Simulation summary

1. AlIn3N5Sc (space group Imm2, No. 44), +3% biaxial strain in the (001) plane: PBEsol atomic volume 14 Å^3/atom
2. AuInSe2 (space group R-3m): PBEsol atomic volume 27 Å^3/atom
3. BaCaO6Ru2 (space group P3m1, No. 156): r2SCAN atomic volume 14 Å^3/atom
4. Zn5HgSe3Te3 (space group P3m1), at 1 GPa: MACE-MPA-0 (machine-learned potential) atomic volume 27 Å^3/atom
5. ReS8TaW2 (space group Cm, No. 8): r2SCAN+D3(BJ) atomic volume 18 Å^3/atom
6. Au2GaRuSc4 (space group R-3m, No. 166): HSE06 atomic volume 19 Å^3/atom
7. Cd5Se4Te4Zn3 (space group Cm, No. 8): Stillinger-Weber (force field) atomic volume 29 Å^3/atom
8. Al8Mo (space group I4/mmm, No. 139): HISS atomic volume 16 Å^3/atom
9. Al3InN3Sb (space group Cm, No. 8): HSE12s atomic volume 16 Å^3/atom
10. GeMn2Pd3 (space group P-3m1, No. 164), at 6 GPa: PBEsol atomic volume 14 Å^3/atom
11. SrPdFeAs2 (space group F222): PBEsol atomic volume 19 Å^3/atom
12. Cr3GaHo3 (space group Cmcm, No. 63): PBE atomic volume 21 Å^3/atom
13. S2SeY2 (space group C2/m, No. 12): PBEsol atomic volume 26 Å^3/atom
14. Li6Cu2In (space group Immm): SOGGA11 atomic volume 15 Å^3/atom
15. CSiWZr (space group R3m, No. 160): MACE-MPA-0 (machine-learned potential) atomic volume 14 Å^3/atom
16. FeGaO4 (space group I4_1md, No. 109): CHGNet 0.3.0 (machine-learned potential) atomic volume 10 Å^3/atom
17. TaRh2 (space group Pnma): PET-OMat-S (machine-learned potential) atomic volume 15 Å^3/atom
18. Cu4ScZr3 (space group P4/mmm, No. 123): PET-OMat-S (machine-learned potential) atomic volume 17 Å^3/atom
19. FeSi (space group Pm-3m), +0.5% biaxial strain in the (111) plane: PBEsol atomic volume 10 Å^3/atom
20. BaO2Sr (space group P-6m2, No. 187), +2% uniaxial strain along [11-20]: PET-MAD-S 1.6 (machine-learned potential) atomic volume 19 Å^3/atom
21. N2TiV (space group R-3m, No. 166), -1.5% biaxial strain in the (0001) plane: PBEsol atomic volume 9 Å^3/atom
22. Cl3Cs2I3Ti (space group Fmm2, No. 42): PBEsol atomic volume 36 Å^3/atom
23. TiNb4N5 (space group C2/m): PET-OMat-S (machine-learned potential) atomic volume 11 Å^3/atom
24. TiN (space group P63/mmc): r2SCAN atomic volume 10 Å^3/atom; vs lab value: TiN (Fm-3m): volume 9.51 Å³/atom (diffraction)
25. C6H5FN2 (space group P-1, No. 2): r2SCAN+D4 atomic volume 10 Å^3/atom
26. I6MgSn2 (space group C2/m, No. 12): r2SCAN+rVV10 atomic volume 39 Å^3/atom
27. CGa4O4 (space group Cmc2_1, No. 36): PBEsol atomic volume 14 Å^3/atom
28. wurtzite TeZn (space group P6_3mc, No. 186), +2% uniaxial strain along [11-20]: PBEsol atomic volume 28 Å^3/atom; vs lab value: unstrained TeZn (P63mc): volume 27.59 Å³/atom (diffraction)
29. AlGa (space group R-3m): PBEsol atomic volume 17 Å^3/atom
30. AgAuNiSn (space group P3m1): MACE-MPA-0 (machine-learned potential) atomic volume 18 Å^3/atom
31. CdHgS2 (space group R3m, No. 160), +1.5% biaxial strain in the (10-10) plane: SevenNet-l3i5 (machine-learned potential) atomic volume 27 Å^3/atom
32. Ag2GeSiTe4 (space group Fmm2, No. 42), +1% uniaxial strain along [001]: r2SCAN atomic volume 31 Å^3/atom